Calculated properties

[r²SCAN+D4] BN (boron nitride) (Fmm2): magnetic moment = 0.00 μB per atom
[r²SCAN+rVV10] GaCuI4 (I-4): crystallographic density Dx = 5.04 g/cm^3, ΔE vs. competing phases = -27 meV per atom, cohesive energy = 2.62 eV per atom
[r2SCAN] InTlAs4P10 (Pnma): crystallographic density Dx = 4.04 g/cm^3, cohesive energy = 3.17 eV per atom
[r²SCAN] ZnTe, doped with 10^17.05 cm⁻³ P, grown at 900 °C with anion share 0.4 and 10^0 bar of hydrogen, annealed at 400 °C (remark: in holes, at the solubility limit): log10 of the doping limit per cubic centimeter = 20.14
[r2SCAN] Pu3Ni2B2N3 (I4/mmm): magnetic moment = 1.49 μB per atom
[r2SCAN] W2CO2 (P6_3/mmc): heat of formation = -1.30 eV per atom
[r2SCAN] AuCa2Si (Amm2), (111) face: specific surface energy = 0.76 J m⁻²
[r2SCAN] Mo3As4 (C2/m): crystallographic density Dx = 7.97 g/cm^3, ΔE vs. competing phases = 76 meV per atom, cohesive energy = 4.28 eV per atom, electronic DOS g(EF) = 0.42 per eV per atom
[PBEsol] ScW2 (Fd-3m): crystallographic density Dx = 12.67 g/cm^3, electronic DOS g(EF) = 1.03 per eV per atom
[r2SCAN] kieserite-type MgSeO4·H2O: crystallographic density Dx = 3.18 g/cm^3, ΔE vs. competing phases = -22 meV per atom, cohesive energy = 3.99 eV per atom
[HSE06] BiLaPbO6 (P312): calculated energy gap = 3.09 eV
[PBE] AcTe (Pm-3m), (110) face: specific surface energy = 0.55 J m⁻²
[the study of a defect (r²SCAN+rVV10, against HSE06's band edges)] β-BiCsS2 (P2_1/c), point defect P_S: defect formation enthalpy at mid-gap EF under the growth conditions most favourable to the defect = 2.09 eV
[r2SCAN] ice VIII (water): calculated energy gap = 6.12 eV [observed: H2O (ice, P63/mmc): optical gap = 7.4 eV (ultraviolet absorption edge)]
[r2SCAN] CaGeSi3O9 (P-6c2): calculated energy gap = 4.78 eV
[HSE06] Be3Te2Cl2 (I-42d): calculated energy gap = 3.76 eV
[r²SCAN+rVV10] Ra3SbO (Pm-3m): magnetic moment = 0.00 μB per atom
[r2SCAN] Nb2V2N5 (C2/m): V/N = 10.5 Å³ per atom
[r2SCAN] NaLiF2 (R-3m): bulk modulus K = 63 GPa
[PBE] Pd2Ba (P6/mmm), (0001) face: WF = 1.79 eV
[r²SCAN+rVV10] LaSF (P4/nmm): heat of formation = -3.50 eV per atom
[r²SCAN+rVV10] TiLi4S4 (I-42m): crystallographic density Dx = 1.87 g/cm^3, ΔE vs. competing phases = 58 meV per atom, cohesive energy = 4.12 eV per atom
[r²SCAN (Freysoldt)] AlGaN with 38% Al content doped with 10^17.9 cm⁻³ of silicon and grown at 1300 °C under Δμ(N) = −1 eV: log10 of the free electron concentration in cm⁻³ = 17.73, log₁₀(([V_cat]_free + [V_cat]_bound)/cm⁻³) = 7.787, donor supersaturation = -0.862 eV
[PBE] Rh (rhodium) (Fm-3m), (331) face: WF = 4.71 eV [observed: Rh (Fm-3m): work function = 5.03 eV (photoelectric)]
[r2SCAN] Si4BAsO12 (P1): crystallographic density Dx = 3.06 g/cm^3, ΔE vs. competing phases = 42 meV per atom, cohesive energy = 6.01 eV per atom
[r2SCAN] Ag (silver) (Fm-3m), (211) face: WF = 4.19 eV [observed: Ag (Fm-3m): work function = 4.5 eV (value at 0 K)]
[r²SCAN (Freysoldt)] complex of magnesium and an adjacent fourfold-coordinated vacancy in Y2O3 with Δμ(O) set to −4 eV (remark: Fermi level 2 eV below the conduction edge): E_form = 2.81 eV
[r2SCAN] L12 yttrium trialuminide: magnetic moment = 0.00 μB per atom
[r2SCAN] FeVAs2 (Pmn2_1): V/N = 14.9 Å³ per atom
[r²SCAN+rVV10] TiOCl2 (titanyl chloride) (Imm2), (010) face: specific surface energy = 0.12 J m⁻²
[PBEsol] In2O3: In2O3 with 2 Ga, 1 O and 1 Si added, and 3 In removed, in charge state −1, structure ecd2cd: E − E_start = -0.27 eV
[r2SCAN] Ga3Ti5 (P6_3/mcm): V/N = 16.4 Å³ per atom [observed: volume = 16.55 Å³/atom (diffraction)]